According to PBEsol, the CrCo2(010) surface in No. 63 (d_slab = 6.4 Å) has a net spin moment of 0.44 Bohr magnetons per atom.
According to r2SCAN, VRh2Ga in I4/mmm has a net spin moment of 0.22 Bohr magnetons per atom.
At the PBEsol+SOC level, the (101) surface of U2O2Te in I4/mmm (3.7 Å film) shows a net spin moment of 1.04 Bohr magnetons per atom.
At the PBEsol level, a (110) film of MnRhTe (about 11 Å thick (on the ordered crystal's own axes)) shows a net spin moment of 1.33 Bohr magnetons per atom.
According to PBEsol, the Co2Cu3Al2(11-20) surface in No. 160 (d_slab = 6.5 Å) has a net spin moment of 0.42 Bohr magnetons per atom.
At the rev-vdW-DF2 level, HfTaV2S8 in No. 10 shows a net spin moment of 0.20 Bohr magnetons per atom.
At the BEEF-vdW level, ordered Hf0.75Zr0.25CoNiIn in No. 215 shows a net spin moment of 0.23 Bohr magnetons per atom.
According to optB88-vdW, the (001) surface of Mn2CuAs2O8 in P-1 (18.5 Å film) has a net spin moment of 0.69 Bohr magnetons per atom.
At the rMS-RPBEl level, the CuTa2O6(001) surface in No. 2 (d_slab = 5.9 Å) (remark: not the ground state) shows a net spin moment of 0.11 Bohr magnetons per atom.
At the HSE06 level, FePt4Ni4 in No. 139 shows a net spin moment of 0.97 Bohr magnetons per atom.
According to PBEsol, Na5RuO4 in No. 12 has a net spin moment of 0.30 Bohr magnetons per atom.
According to mBEEF, Ni4MnFe3 in No. 139 has a net spin moment of 1.79 Bohr magnetons per atom.
According to MS-B86bl, the PdNi4Cu4(100) surface in No. 139 (d_slab = 7.6 Å) has a net spin moment of 0.26 Bohr magnetons per atom.
At the r2SCAN level, HoFe3BC in No. 194 shows a net spin moment of 1.27 Bohr magnetons per atom.
According to PBEsol, GdPt2Ge2 in P4/nmm has a net spin moment of 1.41 Bohr magnetons per atom.
At the PBEsol level, the (11-20) surface of CoPd2Ni4 in R3m (6.4 Å film) shows a net spin moment of 0.76 Bohr magnetons per atom.
At the PBEsol level, the monoclinic TbNbO4(010) surface (d_slab = 5.5 Å) shows a net spin moment of 1.00 Bohr magnetons per atom.
At the LDA level, the MoCoSi(110) surface in No. 216 (d_slab = 3.9 Å) shows a net spin moment of 0.00 Bohr magnetons per atom.
According to TM, CoPd2Al3 in P4/mmm has a net spin moment of 0.08 Bohr magnetons per atom.
According to MS-B86bl, RuCo4Al2Si3 in No. 38 has a net spin moment of 0.25 Bohr magnetons per atom.
According to PBEsol, a (110)-oriented film of Co4Ni (approximately 8 Å thick, {210} in cubic notation) has a net spin moment of 1.51 Bohr magnetons per atom.
At the HSE06 level, BaNd2CoO5 in No. 71 shows a net spin moment of 1.00 Bohr magnetons per atom.
At the PBEsol level, the Co6BSn2(111) surface in No. 225 (d_slab = 8.6 Å) (remark: doubtful) shows a net spin moment of 0.46 Bohr magnetons per atom.
At the r2SCAN level, the CoIn2(100) surface in No. 70 (d_slab = 6.4 Å) shows a net spin moment of 0.51 Bohr magnetons per atom.
According to PBEsol, the FeAl(010) surface in No. 74 (d_slab = 8.0 Å) has a net spin moment of 0.97 Bohr magnetons per atom.
At the LDA level, NbCrTe5 in No. 11 shows a net spin moment of 0.40 Bohr magnetons per atom.
According to PBEsol, the FeCuAl(100) surface in No. 129 (d_slab = 7.3 Å) has a net spin moment of 0.78 Bohr magnetons per atom.
According to PBEsol, FeCo6Ga5 in No. 65 has a net spin moment of 0.47 Bohr magnetons per atom.
At the r2SCAN+rVV10 level, the Co2PdNi4(11-20) surface in No. 166 (d_slab = 3.8 Å) shows a net spin moment of 1.10 Bohr magnetons per atom.
According to r2SCAN, ZrFe2OsB2 in No. 65 has a net spin moment of 0.62 Bohr magnetons per atom.
At the HSE06 level, CrB-type MnB shows a net spin moment of 1.32 Bohr magnetons per atom. Experiment gives it a saturation moment per atom of 0.77 μB (10 K, vibrating-sample magnetometry).
At the HSE06 level, a (100)-oriented film of MoB (t ≈ 8 Å, outermost Mo atoms replaced with Fe) shows a net spin moment of 0.47 Bohr magnetons per atom.